DFT results

Compound  Space group  System  Method  Remark  Result  experiment
SrReF₆  R3̄m, rhombohedral  -  DFT (PBEsol)  -  lowest optical phonon at the zone centre (negative if imaginary) -53.97 cm⁻¹  -
LN-type ZnSnO₃  -  biaxial ε∥ = +0.75%, (112̄0) plane  PET-OMat-S (machine-learned potential)  -  volume 11.9 Å³ per atom  -
Ti₆Co₅Ir  Immm, orthorhombic  +2% uniaxial deformation along [010]  DFT (PBEsol)  -  volume 13.2 Å³ per atom  -
As₂Se₅  C2/m, monoclinic  -  PET-OMAD-S (machine-learned potential)  doubtful: it includes the strain energy of another functional's geometry  formation energy -0.02 eV per atom  -
Li₃VO₄  I4̄3m, cubic  -  r2SCAN+SOC  -  calculated band gap 2.85 eV  Li3VO4 (Pmn21): optical gap 3.87 eV (single crystal, UV-visible transmission edge)
Ba₂IrNiZn₆  R3̄m, rhombohedral  +2% axial strain along [11̄00] at fixed cross-section  r2SCAN meta-GGA  -  density of states within about 0.2 eV of the Fermi level 0.276 states/eV per atom; energy relative to the unstrained cell 2.662 meV/atom; uniaxial stress, positive in tension 1.959 GPa  -
Si  C2/m, monoclinic  biaxial ε∥ = +3.6%, (010) plane  GFN1-xTB (tight binding)  -  hole mass (harmonic mean over directions) 0.427 m_e; energy relative to the unstrained cell 25.22 meV/atom; mean in-plane stress, positive in tension 4.538 GPa  unstrained Si (Fd-3m): hole mass 0.49 m_e (300 K)
Re3S4Se2  P3m1  -  DFT-LDA  doubtful: it includes the strain energy of another functional's geometry  formation energy -0.32 eV per atom  -
Ge₃Si₄C₃  R3m, rhombohedral  -  DFT (PBEsol)  -  density of states within about 0.2 eV of the Fermi level 0.235 states/eV per atom  -
La₂FeCoO₆  R3̄, rhombohedral  -2.25% axial strain along [0001] at fixed cross-section  DFT (PBEsol)  -  largest spin moment on one atom 3.324 μB; energy relative to the unstrained cell 5.817 meV/atom; uniaxial stress, positive in tension -7.576 GPa  -
MoSn2S5Se  P3m1  -  rev-vdW-DF2  -  calculated band gap 0.00 eV  -
perovskite SrMoO₃  Pm3̄m, cubic  -  rMS-RPBEl  -  volume 12.8 Å³ per atom  -